Simulation summary

LDA run on NaSbO2 (sodium antimonite) [P4mm, tetragonal], +2% (110) biaxial strain finished: average ε_∞ = 6.580, mean long-wavelength refractive index = 2.565
PBE+D3(BJ) run on B4 zinc oxide (remark: doubtful) finished: average ε_∞ = 5.370 [experiment: electronic permittivity = 3.72 (2H)]
LDA run on BaTiO3 [Amm2], +1.5% biaxial strain in the (001) plane finished: average ε_∞ = 5.579, mean long-wavelength refractive index = 2.362 [experiment: unstrained BaTiO3 (P4mm): electronic permittivity = 5.8 (from n squared); unstrained BaTiO3 (orthorhombic, Amm2): refractive index = 2.395 (at 589 nm, least principal value)]
PBE+D3(BJ) run on 1T-SnSSe, at a pressure of 3 GPa (remark: doubtful) finished: average ε_∞ = 12.22
PBEsol run on InAlN2 [P3m1, trigonal] (remark: doubtful) finished: average ε_∞ = 6.455, mean long-wavelength refractive index = 2.541
PBEsol run on TiC3O8 [Cmmm, orthorhombic] (remark: doubtful) finished: average ε_∞ = 8.800
PBEsol run on Ga2BP3 [Imm2, orthorhombic], +1.5% (001) biaxial strain (remark: doubtful) finished: average ε_∞ = 10.94, mean long-wavelength refractive index = 3.308
PBE run on Hg2ZnTe3 [C2, monoclinic], +1% uniaxial strain parallel to [100] (remark: doubtful) finished: average ε_∞ = 13.41, mean long-wavelength refractive index = 3.662
PBEsol run on SnO2 (tin dioxide) [P4_2/nmc, tetragonal], in the unit cell of ZrO2 (remark: doubtful) finished: average ε_∞ = 5.575, mean long-wavelength refractive index = 2.361 [experiment: unstrained SnO2 (cassiterite, P42/mnm): refractive index = 2.029 (single crystal, at 589 nm, mean of principal indices); unstrained SnO2 (rutile, P42/mnm): electronic permittivity = 3.9]
PBEsol+U run on TiO2 [Pnma] finished: average ε_∞ = 4.075, mean long-wavelength refractive index = 2.019 [experiment: TiO2 (P42/mnm): electronic permittivity = 6.34 (average over crystal directions); TiO2 (phase not stated): refractive index = 2.9 (at 488 nm, 298 K)]
PBEsol run on BN [F-43m], +2.4% uniaxial strain along [110], other dimensions held finished: average ε_∞ = 4.667 [experiment: unstrained BN (F-43m): electronic permittivity = 4.5]
PBE run on zinc-blende ZnSe [F-43m, cubic], +1% (001) biaxial strain, out-of-plane dimension fixed (remark: doubtful) finished: average ε_∞ = 7.590, mean long-wavelength refractive index = 2.755 [experiment: unstrained ZnSe (F-43m): refractive index = 2.62 (average index, visible); unstrained ZnSe (zincblende, F-43m): electronic permittivity = 6.1]
PBE run on ZnTe (zinc telluride) [F-43m, cubic], -1.5% uniaxial strain parallel to [110] (remark: doubtful) finished: average ε_∞ = 9.097 [experiment: unstrained ZnTe (zincblende, F-43m): electronic permittivity = 7.3]
PBEsol run on AlB3P4 [P-43m, cubic], +1% uniaxial strain parallel to [111] (remark: doubtful) finished: average ε_∞ = 10.10
PBE run on layered hexagonal aluminum nitride finished: average ε_∞ = 4.664, mean long-wavelength refractive index = 2.160, n_e − n_o = 0.113 [experiment: AlN (P63mc): electronic permittivity = 4.6, refractive index = 2.2]
PBE run on GaN (gallium nitride) [P6_3/mmc, hexagonal], initially P63/mmc (remark: doubtful) finished: average ε_∞ = 6.670 [experiment: GaN (wurtzite, P63mc): electronic permittivity = 5.4]
PW91 run on 6H-silicon carbide, 12 GPa, starting geometry P63mc (variant 2) finished: average ε_∞ = 6.915 [experiment: SiC (6H, P63mc) at ambient pressure: electronic permittivity = 6.52]
r2SCAN run on SrCa2F6 [P-3m1, trigonal] finished: average ε_∞ = 2.192
PBE run on rock-salt CaSe [Fm-3m] finished: average ε_∞ = 5.619, mean long-wavelength refractive index = 2.370, n_e − n_o = 0.000 [experiment: electronic permittivity = 5.04 (rock-salt), refractive index = 2.274 (B1, at 589 nm)]
LDA run on Cs4Br3Cl [Im-3m] finished: average ε_∞ = 3.166, mean long-wavelength refractive index = 1.779, n_e − n_o = 0.000
PBEsol run on α-CsCl [Pm-3m] finished: average ε_∞ = 2.974 [experiment: electronic permittivity = 2.6 (table mostly at 300 K)]
PBEsol run on MgScTe2I [I-4m2] (remark: doubtful) finished: average ε_∞ = 6.974, mean long-wavelength refractive index = 2.641
PBE run on spinel zinc rhodium oxide (remark: doubtful) finished: average ε_∞ = 8.919, mean long-wavelength refractive index = 2.986
r2SCAN+D4 run on Zn2SSe [R3m, rhombohedral] finished: average ε_∞ = 5.872, mean long-wavelength refractive index = 2.423, n_e − n_o = 0.009
LDA run on rock-salt RbCl [Fm-3m] finished: average ε_∞ = 2.523, mean long-wavelength refractive index = 1.588, n_e − n_o = 0.000 [experiment: electronic permittivity = 2.19, refractive index = 1.5 (at 488 nm)]
PBEsol run on cubic barium zirconate, -1% (110) biaxial strain finished: average ε_∞ = 4.945, mean long-wavelength refractive index = 2.224 [experiment: unstrained BaZrO3 (Pm-3m): electronic permittivity = 4]
PBEsol run on Tl3I2Br [P-6m2, hexagonal] finished: average ε_∞ = 5.234
PBEsol run on YSc2Al3N6 [C2/m, monoclinic], -2% (001) biaxial strain finished: average ε_∞ = 8.105, mean long-wavelength refractive index = 2.847
PBEsol run on K5AgTe3 [P-62m] (remark: doubtful) finished: average ε_∞ = 4.467, mean long-wavelength refractive index = 2.114
LDA run on KCl (potassium chloride) [Fm-3m, cubic], in the unit cell of RbCl finished: average ε_∞ = 2.359, mean long-wavelength refractive index = 1.536, n_e − n_o = 0.000 [experiment: unstrained KCl (NaCl structure, Fm-3m): electronic permittivity = 2.13 (square of refractive index); unstrained KCl (sylvite): refractive index = 1.4904 (at 589.3 nm, 291 K, relative to air)]
PBE run on wurtzite CdS [P63mc], -0.8% biaxial strain in the (0001) plane (remark: doubtful) finished: average ε_∞ = 6.105, mean long-wavelength refractive index = 2.471 [experiment: unstrained CdS (P63mc): electronic permittivity = 5.26; unstrained CdS (wurtzite, P63mc): refractive index = 2.529]
LDA run on zinc-blende MgSe [F-43m] finished: average ε_∞ = 4.817, mean long-wavelength refractive index = 2.195, n_e − n_o = 0.000 [experiment: MgSe (phase not stated): refractive index = 2.48 (at 589 nm); MgSe (rock salt, Fm-3m): electronic permittivity = 5.9]